stannite Ag2ZnSiS4 by r2SCAN+rVV10 -> volume 20 Å³ per atom
Mg2MoSe3 (space group P1) by r2SCAN+rVV10 -> calculated band gap 0.7 eV
Mn4Pt2Si (space group Pmmm) by r2SCAN meta-GGA -> volume 15 Å³ per atom
Sc2MoO6 (space group Pc) by r2SCAN meta-GGA -> volume 11 Å³ per atom
Ge3MoN3 (space group P-3m1) by r2SCAN meta-GGA -> formation energy -0.2 eV per atom
NiSnSb2S6 (space group R3) by r2SCAN+rVV10 -> density 4.44 g/cm³, energy above competing phases 101 meV/atom, cohesive energy 3.56 eV/atom
SrFeAlTiN2 (space group P21/m), (011) surface by DFT (PBEsol) -> surface energy 1.5 J/m²
MgMnN2 (space group I-42d), (110) surface by r2SCAN meta-GGA -> surface energy 1.4 J/m²
Ca3RuInP4 (space group P4/nmm) by r2SCAN meta-GGA -> volume 23 Å³ per atom
ZnNiSb2O5 (space group P21/c) by r2SCAN+U+rVV10 -> volume 16 Å³ per atom
YCu3O3 (space group Pnna) by HSE06 hybrid DFT -> formation energy -1.6 eV per atom
NbMoO2 (space group Pm) by r2SCAN meta-GGA (remark: the magnetic order is undecided) -> largest atomic moment 0.50 μB, magnetisation 0.15 T, size of the spin polarisation at Fermi level 28 %, lead of parallel spins over the best other order 0.0 meV per magnetic atom
Zr2CuSi (space group P42/nmc) by r2SCAN meta-GGA -> volume 18 Å³ per atom
TiMo3Mn6Ge2 (space group P3m1), double counting: fixed, bands: r2scan, kelvin: 600 by r2SCAN+DMFT at 600 K with a fixed double counting, paramagnetic -> paramagnet's gap by DMFT 0.0 eV, paramagnet's largest lasting local moment along one axis by DMFT 1.19 μB, largest instantaneous local moment along one axis by DMFT 2.26 μB
Pd5Te4 (space group P3) by r2SCAN+rVV10 -> density 8.50 g/cm³, energy above competing phases 45 meV/atom, cohesive energy 3.92 eV/atom, states at Fermi level 0.38 per eV per atom
Cr4O7 (space group P-1) by r2SCAN+U -> volume 10 Å³ per atom
FeV3S4Cl4 (space group Cc) by r2SCAN+D4 -> largest atomic moment 3.48 μB, magnetisation 0.05 T
Fr2Te (space group Pnma) by r2SCAN+rVV10 -> volume 52 Å³ per atom
MnF3 (space group R-3) by r2SCAN+U -> bulk modulus 18 GPa
Ni3Fe6TeO15 (space group R3) by r2SCAN+U -> formation energy -1.5 eV per atom
Ti2Au5As2 (space group P-1) by r2SCAN+rVV10 -> formation energy -0.4 eV per atom
SrCaFe(PO4)2 (space group P-1) by r2SCAN+U -> bulk modulus 83 GPa
NaMn2NS (space group P4mm) by HSE06 hybrid DFT -> calculated band gap 1.6 eV
Fe24AsSe3S20 (space group Cmm2) by r2SCAN meta-GGA -> formation energy -0.5 eV per atom
TiV3N4 (space group Pm-3m) by r2SCAN meta-GGA -> density 5.84 g/cm³, cohesive energy 6.16 eV/atom, states at Fermi level 0.487 per eV per atom
ZnSn2Sb2 (space group C2) by r2SCAN+rVV10 -> volume 32 Å³ per atom
SrSnC (space group P63/mmc) by r2SCAN meta-GGA -> formation energy -0.3 eV per atom
AgZn3ScSe5 (space group P3m1) by r2SCAN+rVV10 -> formation energy -1.0 eV per atom
CaCu5-type LaCo5, double counting: fixed, kelvin: 600 by PBEsol+DMFT at 600 K with a fixed double counting, paramagnetic -> paramagnet's gap by DMFT 0.0 eV, mass enhancement by DMFT 2.50, electronic heat capacity coefficient γ by DMFT, per formula unit 107.1 mJ/(mol K²), paramagnet's largest lasting local moment along one axis by DMFT 0.90 μB, largest instantaneous local moment along one axis by DMFT 1.63 μB
LaMnHfO5 (space group Cc) by r2SCAN+U -> calculated band gap 1.1 eV
La2MnIrN4 (space group I4/mmm) by r2SCAN meta-GGA -> volume 14 Å³ per atom
CrP (space group Pnma) by r2SCAN+rVV10 -> volume 14 Å³ per atom [lab value: volume = 12.47 Å³/atom (diffraction)]